Simulation summary

CuFeZr$_{2}$O$_{6}$ (R3) was studied in MACE-MPA-0 (machine-learned potential), where its VRH shear modulus G equals 49.39 GPa, its E$_{VRH}$ equals 133.7 GPa, its elastic tensor component C$_{11}$ equals 263.0 GPa, its elastic tensor component C$_{12}$ equals 154.1 GPa, its elastic tensor component C$_{13}$ equals 96.10 GPa and its elastic tensor component C$_{33}$ equals 190.1 GPa.
TiVSi$_{4}$ (Amm2) was studied in SevenNet-0 (machine-learned potential), where its VRH shear modulus G equals 39.51 GPa and its E$_{VRH}$ equals 108.6 GPa.
Within GFN1-xTB (tight binding), Al$_{4}$P$_{3}$As (Amm2) is found to have a VRH shear modulus G of 36.04 GPa, an E$_{VRH}$ of 92.17 GPa, an isotropic Poisson ratio (VRH) of 0.279, a Vickers hardness H$_{V}$ from an empirical formula of 5.442 GPa, a longitudinal acoustic velocity (polycrystalline average) of 6.633 km s⁻¹ and a polycrystalline transverse sound velocity of 3.674 km s⁻¹.
Zr$_{3}$Ge$_{3}$N$_{8}$ (R3) was studied in PET-OMat-S+D3(BJ) (machine-learned potential), where its VRH shear modulus G equals 54.67 GPa, its E$_{VRH}$ equals 124.6 GPa, its elastic tensor component C$_{11}$ equals 118.5 GPa, its elastic tensor component C$_{12}$ equals 11.32 GPa, its elastic tensor component C$_{13}$ equals 15.01 GPa and its elastic tensor component C$_{33}$ equals 219.7 GPa.
Ba3In2O5Cl2 (I4/mmm) was studied in PW91, where its VRH shear modulus G equals 29.34 GPa, its E$_{VRH}$ equals 76.28 GPa, its elastic tensor component C$_{11}$ equals 117.8 GPa, its elastic tensor component C$_{12}$ equals 78.55 GPa and its elastic tensor component C$_{13}$ equals 33.67 GPa.
Within SevenNet-l3i5 (machine-learned potential), Pd4GeSi (Pmc21) is found to have a VRH shear modulus G of 24.32 GPa, an E$_{VRH}$ of 69.30 GPa, an isotropic Poisson ratio (VRH) of 0.425, a longitudinal acoustic velocity (polycrystalline average) of 4.387 km s⁻¹, a polycrystalline transverse sound velocity of 1.584 km s⁻¹ and a θ$_{D}$ from elastic constants of 217.1 K.
Within MACE-MPA-0 (machine-learned potential), BaSrAs (Imm2) is found to have a VRH shear modulus G of 11.41 GPa and an E$_{VRH}$ of 29.91 GPa.
Within PET-MAD-S 1.6 (machine-learned potential), LiMgC12 (P6/mmm) is found to have a VRH shear modulus G of 92.75 GPa, an E$_{VRH}$ of 228.3 GPa, an elastic tensor component C$_{11}$ of 692.4 GPa, an elastic tensor component C$_{12}$ of 133.7 GPa, an elastic tensor component C$_{13}$ of -9.63 GPa and an elastic tensor component C$_{33}$ of 120.8 GPa.
In$_{3}$YAl$_{2}$N$_{6}$ (Cm) was studied in PET-OMAD-S (machine-learned potential), where its VRH shear modulus G equals 56.47 GPa, its E$_{VRH}$ equals 149.4 GPa, its isotropic Poisson ratio (VRH) equals 0.323, its longitudinal acoustic velocity (polycrystalline average) equals 6.200 km s⁻¹, its polycrystalline transverse sound velocity equals 3.169 km s⁻¹ and its θ$_{D}$ from elastic constants equals 437.9 K.
MgPb$_{3}$S$_{2}$Se$_{2}$ (Cm) was studied in PET-OMAD-S (machine-learned potential), where its VRH shear modulus G equals 25.88 GPa and its E$_{VRH}$ equals 66.53 GPa.
WMoPtSi$_{3}$ (Amm2) was studied in MACE-MPA-0 (machine-learned potential), where its VRH shear modulus G equals 77.44 GPa, its E$_{VRH}$ equals 209.3 GPa, its isotropic Poisson ratio (VRH) equals 0.351, its longitudinal acoustic velocity (polycrystalline average) equals 5.584 km s⁻¹, its polycrystalline transverse sound velocity equals 2.675 km s⁻¹ and its θ$_{D}$ from elastic constants equals 369.0 K.
tausonite (SrTiO$_{3}$) was studied in WC, where its VRH shear modulus G equals 117.3 GPa, its E$_{VRH}$ equals 290.8 GPa, its elastic tensor component C$_{11}$ equals 349.9 GPa, its elastic tensor component C$_{12}$ equals 103.8 GPa and its elastic tensor component C$_{44}$ equals 113.6 GPa. Experimentally, SrTiO3 (Pm-3m) has a shear modulus of 116.8 GPa, a Young's modulus of 267 GPa, a C11 of 316 GPa (cubic, single crystal, 298 K, adiabatic), a C12 of 102.5 GPa (cubic, single crystal) and a C44 of 120.8 GPa (cubic perovskite, single crystal, 295 K, resonant ultrasound spectroscopy).
Within rigid-ion Morse (force field), ZrTi$_{3}$O$_{8}$ (Cmmm) is found to have a VRH shear modulus G of 129.7 GPa, an E$_{VRH}$ of 328.4 GPa, an isotropic Poisson ratio (VRH) of 0.266, a longitudinal acoustic velocity (polycrystalline average) of 9.462 km s⁻¹, a polycrystalline transverse sound velocity of 5.340 km s⁻¹ and a θ$_{D}$ from elastic constants of 794.1 K.
Cu$_{5}$S$_{4}$Se (R3m) was studied in PET-OMat-S (machine-learned potential), where its VRH shear modulus G equals 13.30 GPa, its E$_{VRH}$ equals 37.82 GPa, its elastic tensor component C$_{11}$ equals 93.60 GPa, its elastic tensor component C$_{12}$ equals 73.34 GPa, its elastic tensor component C$_{13}$ equals 69.08 GPa and its elastic tensor component C$_{33}$ equals 122.7 GPa.
MnHfSi (P6$_{3}$/mmc) was studied in MACE-MPA-0 (machine-learned potential), where its VRH shear modulus G equals 70.06 GPa, its E$_{VRH}$ equals 177.9 GPa, its elastic tensor component C$_{11}$ equals 258.1 GPa, its elastic tensor component C$_{12}$ equals 104.3 GPa, its elastic tensor component C$_{13}$ equals 78.32 GPa and its elastic tensor component C$_{33}$ equals 161.5 GPa.
Ba$_{3}$CdV$_{2}$O$_{9}$ (P$\bar{3}$m1) was studied in SevenNet-0 (machine-learned potential), where its VRH shear modulus G equals 45.69 GPa, its E$_{VRH}$ equals 121.0 GPa, its elastic tensor component C$_{11}$ equals 189.0 GPa, its elastic tensor component C$_{12}$ equals 90.79 GPa, its elastic tensor component C$_{13}$ equals 77.50 GPa and its elastic tensor component C$_{33}$ equals 164.7 GPa.
Within MACE-MPA-0 (machine-learned potential), Rb6O2ClI (P4/mmm) is found to have a VRH shear modulus G of 11.39 GPa, an E$_{VRH}$ of 28.57 GPa, an elastic tensor component C$_{11}$ of 36.77 GPa, an elastic tensor component C$_{12}$ of 10.57 GPa, an elastic tensor component C$_{13}$ of 10.17 GPa and an elastic tensor component C$_{33}$ of 38.95 GPa.
Cd$_{7}$ZnS$_{4}$Te$_{4}$ (R3m) was studied in PET-OMat-S (machine-learned potential), where its VRH shear modulus G equals 13.91 GPa, its E$_{VRH}$ equals 37.54 GPa, its elastic tensor component C$_{11}$ equals 60.49 GPa, its elastic tensor component C$_{12}$ equals 31.29 GPa, its elastic tensor component C$_{13}$ equals 28.77 GPa and its elastic tensor component C$_{33}$ equals 76.96 GPa.
Hg$_{2}$SSe (P3m1) was studied in PET-OMat-S (machine-learned potential), where its VRH shear modulus G equals 15.47 GPa, its E$_{VRH}$ equals 41.50 GPa, its elastic tensor component C$_{11}$ equals 64.98 GPa, its elastic tensor component C$_{12}$ equals 36.40 GPa, its elastic tensor component C$_{13}$ equals 28.05 GPa and its elastic tensor component C$_{33}$ equals 77.18 GPa.
MgZnSi (P-6m2) was studied in PET-MAD-S 1.6 (machine-learned potential) (remark: doubtful: it relaxed to a cell whose proportions differ from the given one's by over 8%), where its VRH shear modulus G equals 18.16 GPa, its E$_{VRH}$ equals 49.25 GPa, its elastic tensor component C$_{11}$ equals 149.8 GPa, its elastic tensor component C$_{12}$ equals 57.58 GPa, its elastic tensor component C$_{13}$ equals 22.80 GPa and its elastic tensor component C$_{33}$ equals 64.56 GPa.
auricupride (AuCu$_{3}$) (lattice fixed to that of PdCu$_{3}$) was studied in PET-OMAD-S (machine-learned potential), where its VRH shear modulus G equals 62.10 GPa, its E$_{VRH}$ equals 169.0 GPa, its elastic tensor component C$_{11}$ equals 250.2 GPa, its elastic tensor component C$_{12}$ equals 177.8 GPa, its elastic tensor component C$_{44}$ equals 89.11 GPa and its isotropic Poisson ratio (VRH) equals 0.360. Experiment gives unstrained AuCu3 (L1_2, Pm-3m) a C12 of 135 GPa (single crystal, 298 K) and a C44 of 68 GPa (single crystal, 298 K). Experiment gives unstrained AuCu3 (Pm-3m) a C11 of 190.7 GPa (single crystal). Experiment gives unstrained AuCu3 (fcc, Fm-3m) a Young's modulus of 114.74 GPa (polycrystal).
Within PET-OMAD-S (machine-learned potential), Cd$_{6}$ZnS$_{7}$ (Cm) is found to have a VRH shear modulus G of 18.58 GPa, an E$_{VRH}$ of 50.64 GPa, an isotropic Poisson ratio (VRH) of 0.362, a longitudinal acoustic velocity (polycrystalline average) of 4.240 km s⁻¹, a polycrystalline transverse sound velocity of 1.969 km s⁻¹ and a θ$_{D}$ from elastic constants of 229.3 K.
SnSi4CGe4 (Cm) was studied in PET-MAD-S 1.6 (machine-learned potential), where its VRH shear modulus G equals 54.70 GPa, its E$_{VRH}$ equals 135.3 GPa, its isotropic Poisson ratio (VRH) equals 0.237, its Vickers hardness H$_{V}$ from an empirical formula equals 8.259 GPa, its longitudinal acoustic velocity (polycrystalline average) equals 5.951 km s⁻¹ and its polycrystalline transverse sound velocity equals 3.494 km s⁻¹.
Fe$_{3}$In$_{2}$ (R$\bar{3}$m) was studied in PET-OMat-S (machine-learned potential), where its VRH shear modulus G equals 34.27 GPa, its E$_{VRH}$ equals 90.69 GPa, its elastic tensor component C$_{11}$ equals 154.4 GPa, its elastic tensor component C$_{12}$ equals 85.39 GPa, its elastic tensor component C$_{13}$ equals 39.48 GPa and its elastic tensor component C$_{33}$ equals 140.9 GPa.